Simulation summary

compound	symmetry	system	functional	remark	result	expt.
In5Ga2P6As	R3m	neutral As-on-Ga antisite (next to 1 As and 3 P), 42-atom cell	HSE06 hybrid DFT	-	calculated maximum gap around the Fermi energy 0.662 eV; calculated gap between the highest occupied and lowest unoccupied levels 0.662 eV	-
CsNa2As	Pmmn	Li substituting for Na, 1 in 16	HSE06 hybrid DFT	-	calculated maximum gap around the Fermi energy 0.733 eV; calculated gap between the highest occupied and lowest unoccupied levels 0.733 eV	-
Ge2TeS2	Cc	-	HSE06 hybrid DFT	-	calculated maximum gap around the Fermi energy 2.177 eV; calculated gap between the highest occupied and lowest unoccupied levels 2.177 eV	-
HgAsP	P3m1	Pb substituting for P, 1 in 9	mTASK	-	calculated maximum gap around the Fermi energy 0.283 eV; calculated gap between the highest occupied and lowest unoccupied levels 0.000 eV	-
Mg4TiSiO8	C2/m	-	PBEsol+U	-	calculated maximum gap around the Fermi energy 3.253 eV; calculated gap between the highest occupied and lowest unoccupied levels 3.253 eV	-
BiTaO4	Pnc2	-	WC	-	calculated maximum gap around the Fermi energy 3.268 eV; calculated gap between the highest occupied and lowest unoccupied levels 3.268 eV	BiTaO4 (phase not stated): band gap = 2.6 eV
orthorhombic magnesium vanadium oxide (MgVO₃)	Cmcm	-	HISS	doubtful	calculated maximum gap around the Fermi energy 5.478 eV	-
triclinic potassium lead oxide (K₂PbO₂)	P-1	N replacing O (NO) (site 1 of 4), substitution level 1/16	r2SCAN+rVV10	-	calculated maximum gap around the Fermi energy 1.343 eV; calculated gap between the highest occupied and lowest unoccupied levels 1.343 eV	-
monoclinic S1 Se3 Sr4	P2/c	Te replacing Se (TeSe) (site 3 of 3), substitution level 1/12	evGW0@r2SCAN	-	calculated maximum gap around the Fermi energy 3.620 eV; calculated gap between the highest occupied and lowest unoccupied levels 3.620 eV	-
monoclinic Mo4 S2 Se5 Te1	Pm	-	DFT-LDA	-	calculated maximum gap around the Fermi energy 0.526 eV; calculated gap between the highest occupied and lowest unoccupied levels 0.526 eV	-
pseudolyonsite (Cu₃V₂O₈)	-	S replacing O (S_O) (site 1 of 4), substitution level 1/16	r2SCAN+rVV10	not the ground state	calculated maximum gap around the Fermi energy 0.512 eV; calculated gap between the highest occupied and lowest unoccupied levels 0.512 eV	undoped Cu3V2O8 (P-1): band gap = 2.18 eV (powder, diffuse reflectance)
monoclinic magnesium cadmium zinc oxide (Mg₃Cd₃Zn₂O₈)	C2/m	-	evGW0@r2SCAN	-	calculated maximum gap around the Fermi energy 2.950 eV; calculated gap between the highest occupied and lowest unoccupied levels 2.950 eV	-
I2 Pd1 Se6	-	Bi replacing Se (BiSe) (site 2 of 3) in a sheet, substitution level 1/24	HSE06+D3(BJ)	doubtful: a missing or small moment may come from starting with too little spin, or none	calculated maximum gap around the Fermi energy 1.270 eV; calculated gap between the highest occupied and lowest unoccupied levels 0.000 eV	-
monoclinic magnesium cadmium mercury telluride (MgCd₂HgTe₄)	Pm	Cu replacing Mg (CuMg), substitution level 1/4	r2SCAN meta-GGA	-	calculated maximum gap around the Fermi energy 0.766 eV; calculated gap between the highest occupied and lowest unoccupied levels 0.000 eV	-
KCuH2	C2/m	Ag substituting for Cu, 1 in 8	B3PW91	-	calculated maximum gap around the Fermi energy 2.662 eV; calculated gap between the highest occupied and lowest unoccupied levels 2.662 eV	-
spinel GeCu₂O₄	-	Se replacing O (SeO), substitution level 1/16	HSE06 hybrid DFT	-	calculated maximum gap around the Fermi energy 2.131 eV; calculated gap between the highest occupied and lowest unoccupied levels 2.131 eV; net spin magnetization integrated over the cell 0.000 μ_B; maximum spin magnetic moment on a single atom 0.759 μ_B	-
monoclinic Al3 In4 P5 Sb2	Cm	Ga replacing Al (GaAl) (site 3 of 3), x_Ga = 11.1%	SG4	-	calculated maximum gap around the Fermi energy 0.485 eV; calculated gap between the highest occupied and lowest unoccupied levels 0.485 eV	-
ZnO	R3m	neutral O vacancy (site 1 of 3), 24-atom cell	HSE06 hybrid DFT	-	calculated maximum gap around the Fermi energy 2.482 eV; calculated gap between the highest occupied and lowest unoccupied levels 2.482 eV	undoped ZnO (phase not stated): band gap = 3.37 eV (bulk literature value)
YSc3In2N6	Pm	Sn substituting for In (site 2 of 2), 1 in 4	r2SCAN+SOC	-	calculated maximum gap around the Fermi energy 1.601 eV; calculated gap between the highest occupied and lowest unoccupied levels 0.000 eV	-
orthorhombic thallium palladium selenide (Tl₂Pd₃Se₄)	Fmmm	In replacing Tl (InTl), substitution level 1/8	HSE06 hybrid DFT	-	calculated maximum gap around the Fermi energy 0.801 eV; calculated gap between the highest occupied and lowest unoccupied levels 0.801 eV	-
monoclinic AlNbO₄	-	Ta replacing Al (TaAl), substitution level 1/6	evGW0@r2SCAN	-	calculated maximum gap around the Fermi energy 3.811 eV; calculated gap between the highest occupied and lowest unoccupied levels 1.605 eV	-
Hf3 S2 Se1 Te3	-	neutral vacant Se site (VSe) in a sheet, simulation box of 36 atoms	DFT-LDA	doubtful	calculated maximum gap around the Fermi energy 0.293 eV	-
KYIn2Cl6	R3	Zr substituting for Y, 1 in 4	HSE06 hybrid DFT	-	calculated maximum gap around the Fermi energy 2.464 eV; calculated gap between the highest occupied and lowest unoccupied levels 1.457 eV; net spin magnetization integrated over the cell 1 μ_B; maximum spin magnetic moment on a single atom 0.708 μ_B	-
rhombohedral indium gallium aluminum nitride (In₃GaAl₂N₆)	R3	B replacing Ga (BGa), substitution level 1/4	r2SCAN0	-	calculated maximum gap around the Fermi energy 2.858 eV; calculated gap between the highest occupied and lowest unoccupied levels 2.858 eV	-
LiNbO3-type NiTiO₃	-	As replacing O (AsO), substitution level 1/24	HSE06 hybrid DFT	not the ground state	calculated maximum gap around the Fermi energy 1.398 eV; calculated gap between the highest occupied and lowest unoccupied levels 1.398 eV; net spin magnetization integrated over the cell 15 μ_B; maximum spin magnetic moment on a single atom 1.741 μ_B	-
CdZn3Se2Te2	Pmm2	-	DFT (PBEsol)	-	calculated maximum gap around the Fermi energy 0.701 eV; calculated gap between the highest occupied and lowest unoccupied levels 0.701 eV	-
Sc3InGa2N6	Amm2	neutral Ga vacancy (site 2 of 2), 24-atom cell	DFT-LDA	-	calculated maximum gap around the Fermi energy 0.835 eV; calculated gap between the highest occupied and lowest unoccupied levels 0.000 eV	-
orthorhombic magnesium aluminum oxide (MgAl₂O₄)	Cmcm	Ga replacing Al (GaAl), substitution level 1/20	evGW@r2SCAN	-	calculated maximum gap around the Fermi energy 8.678 eV; calculated gap between the highest occupied and lowest unoccupied levels 8.678 eV	-
ZnPVO5	C2/c	neutral P vacancy, 32-atom cell	r2SCAN+D3(BJ)	doubtful	calculated maximum gap around the Fermi energy 1.449 eV	-
monoclinic Al3 B3 N5 P1	Cm	-	r2SCAN+D4	doubtful: a reported test of magnetic order or of stability may not show what is said of it	calculated maximum gap around the Fermi energy 2.076 eV; calculated gap between the highest occupied and lowest unoccupied levels 2.076 eV	-
stannite Cu₂CdSnS₄	I-42m	-	HISS	doubtful	calculated maximum gap around the Fermi energy 1.480 eV	band gap = 1.29 eV (stannite, direct)
CaCl2-type PtO₂	-	-	GW (G0W0@r2SCAN)	-	calculated maximum gap around the Fermi energy 1.438 eV; calculated gap between the highest occupied and lowest unoccupied levels 1.438 eV	PtO2 (P-3m1): band gap = 1.8 eV (nanostructure, quoted from Jin et al.)